Computed values

When the InMoO4(0 0 1) surface (P21/c) (3.6 Å film) is calculated with r²SCAN, the maximum spin magnetic moment on a single atom is 0.780 Bohr magnetons.

We ran HSE06 on the MnMg4STe4(1 0 0) surface (I-4) (14.7 Å film) and found that its maximum spin magnetic moment on a single atom is 4.538 Bohr magnetons.

When the VK2Cl3F(0 1 0) surface (Immm) (4.9 Å film) is calculated with PBEsol+SOC (remark: not the ground state), the maximum spin magnetic moment on a single atom is 2.621 Bohr magnetons and the largest magnitude of the atomic orbital moment μL is 0.042 Bohr magnetons.

We ran PBEsol on bismuth incorporated on the manganese sublattice in MnYb2Se4 (I41/amd) (1 in 4) and found that its maximum spin magnetic moment on a single atom is 3.840 Bohr magnetons.

When nitrogen incorporated on the oxygen sublattice (site 2 of 2) in LuH2O2Cl (Pnma) (12.5% N) is calculated with r²SCAN+D3(BJ) (remark: doubtful: the result may have an error that comes from the set-up or the analysis), the maximum spin magnetic moment on a single atom is 0.254 Bohr magnetons.

When the (1 0 0) facet of UOSe (uranium oxyselenide) (P4/nmm) (5.7 Å film) is calculated with PBEsol+SOC, the maximum spin magnetic moment on a single atom is 1.799 Bohr magnetons and the largest magnitude of the atomic orbital moment μL is 2.866 Bohr magnetons.

We ran PBEsol on a neutral nickel vacancy in NiRb4O4 (C2/m) (36-atom cell) and found that its maximum spin magnetic moment on a single atom is 1.053 Bohr magnetons.

We ran PBEsol+U on UOS (uranium oxysulfide) (P4/nmm) and found that its maximum spin magnetic moment on a single atom is 2.028 Bohr magnetons. Experimentally, it has an ordered moment of 1.9 μB (for U, 4.2 K, neutron diffraction at liquid-helium temperature).

We ran MS0 on MnNaCs2H6 (P-3m1) and found that its maximum spin magnetic moment on a single atom is 1.945 Bohr magnetons.

When the MnFrBr3(10-10) surface (P63/mmc) (6.6 Å film) is calculated with r²SCAN+rVV10 (remark: not the ground state), the maximum spin magnetic moment on a single atom is 4.604 Bohr magnetons.

We ran PBEsol on neutral antisite silicon on the iron sublattice (14-fold site) in Al2Fe5Si (Fmmm) (32-atom cell) and found that its maximum spin magnetic moment on a single atom is 2.207 Bohr magnetons.

When the (1 0 0) facet of KMnCl3 (potassium manganese chloride) (P4/mbm) (6.9 Å film) is calculated with HSE06 (remark: not the ground state), the maximum spin magnetic moment on a single atom is 4.571 Bohr magnetons.

When MnMgSe2 (P-4m2) is calculated with PBEsol, the maximum spin magnetic moment on a single atom is 4.278 Bohr magnetons, the MAE (positive for easy axis) is 0.026 meV atom⁻¹, the K_MCA (> 0 for an easy axis) is 0.164 MJ/m³ and the orbital contribution to the magnetic moment of the most magnetic element is 0.012 Bohr magnetons.

We ran HSE03 on the (100) surface of RaMnSbF (P4/nmm) (6.7 Å film) (remark: not the ground state) and found that its maximum spin magnetic moment on a single atom is 4.191 Bohr magnetons.

We ran HISS on CrTl2NaCl6 (P-3m1) and found that its maximum spin magnetic moment on a single atom is 2.895 Bohr magnetons.

When a (11-20) thin film of CrFrSe2 (about 8 Å thick (on the ordered crystal's own axes), with Na for the outermost Fr) is calculated with PBEsol, the maximum spin magnetic moment on a single atom is 3.033 Bohr magnetons.

When the VCsSe2(0 0 1) surface (C2/c) (10.6 Å film) is calculated with HSE06 (remark: doubtful: the run may have ended in a false, metastable or unconverged electronic or spin state), the maximum spin magnetic moment on a single atom is 2.157 Bohr magnetons.

We ran PBEsol on GdTlTe2 (R-3m) and found that its maximum spin magnetic moment on a single atom is 6.764 Bohr magnetons.

When NiMg7O8 (P4/mmm) is calculated with EV93, the maximum spin magnetic moment on a single atom is 1.627 Bohr magnetons.

When Pd2FeO6 (P-31m) is calculated with HSE12, the maximum spin magnetic moment on a single atom is 2.354 Bohr magnetons.

When V substituting for Ge in half-Heusler TiPtGe (F-43m) (25% V) is calculated with PBEsol, the maximum spin magnetic moment on a single atom is 1.086 Bohr magnetons.

We ran rev-vdW-DF2 on a 2D form of CoMg2Br6 (P-31m) (2 layers) (remark: doubtful: the run may have ended in a false, metastable or unconverged electronic or spin state) and found that its maximum spin magnetic moment on a single atom is 2.405 Bohr magnetons.

When V2Sc2O7 (C2/m) is calculated with LDA+U, the maximum spin magnetic moment on a single atom is 1.055 Bohr magnetons.

We ran r²SCAN on the RhSrF6(11-20) surface (R-3m) (3.6 Å film) and found that its maximum spin magnetic moment on a single atom is 0.648 Bohr magnetons.